Computed values

crystal & space group & functional & remark & average volume per atom [A^3/atom] & expt. \\
\hline
Co3Ag2Cu2 & R3m & r²SCAN & - & 13.0 & - \\
Cd$_4$LaLi & Pmma, #51 & GGA-PBEsol & - & 22.2 & - \\
LaYIrGa & Amm2, #38 & PET-OMat-S (machine-learned potential) & - & 24.4 & - \\
RuW$_3$Ni$_2$Cu$_2$Al$_8$ & Fmmm, #69 & GGA-PBEsol & - & 13.5 & - \\
AuRhO$_2$ & P6$_3$/mmc, #194 & GGA-PBEsol & - & 12.4 & - \\
WO$_2$F$_2$ & Cmcm, #63 & r2SCAN+rVV10 & - & 12.3 & - \\
RuCo2GeSi2 & P4mm & GGA-PBEsol & - & 11.6 & - \\
ordered Hf$_{1.75}$Ti$_{0.25}$CoAu & Cm, #8 & SevenNet-0 (machine-learned potential) & - & 18.0 & - \\
cubic In$_2$Ge$_2$O$_7$ & - & GGA-PBEsol & - & 10.6 & In2Ge2O7 (C2/m): volume = 12.54 Å³/atom (diffraction) \\
Cd4ZnS5 & R3m & PET-OMat-S+D3(BJ) (machine-learned potential) & - & 24.0 & - \\
Ba$_8$Mg & I4/mmm, #139 & r²SCAN & - & 58.9 & - \\
KGdS$_2$ & R-3m, #166 & GGA-PBEsol & - & 25.6 & volume = 26.20 Å³/atom (303 K, diffraction) \\
Mg$_2$SbPO$_6$ & Cmcm, #63 & HSE & - & 12.2 & - \\
ordered Zn$_{0.75}$Hg$_{0.25}$S & P6$_3$mc, #186 & MACE-MPA-0 (machine-learned potential) & - & 21.8 & - \\
ScIrCoIn & F-43m, #216 & PET-OMat-S (machine-learned potential) & - & 16.1 & - \\
Mg$_4$Zr$_2$AgAu$_3$Ga$_4$ & Pm, #6 & GGA-PBEsol & - & 18.6 & - \\
HfFe$_6$Sn$_6$ & P6/mmm, #191 & MACE-MPA-0 (machine-learned potential) & not the ground state & 16.9 & - \\
Sc$_3$Sn & Pm-3m, #221 & r²SCAN & - & 23.0 & - \\
MnFeTi$_3$O$_8$ & Cm, #8 & MACE-MPA-0 (machine-learned potential) & not the ground state & 11.6 & - \\
β1-UK2F6 & - & r²SCAN & - & 15.3 & volume = 15.49 Å³/atom (diffraction) \\
NbAg$_3$ & Fm-3m, #225 & WC & - & 16.9 & - \\
Ni$_8$Te & I4/mmm, #139 & GGA-PBEsol & - & 11.3 & - \\
LaRhPF & P4/nmm, #129 & GGA-PBEsol & - & 16.4 & - \\
Hf$_2$ZrIrAu$_2$Al$_3$ & Amm2, #38 & r2SCAN+SOC & - & 17.8 & - \\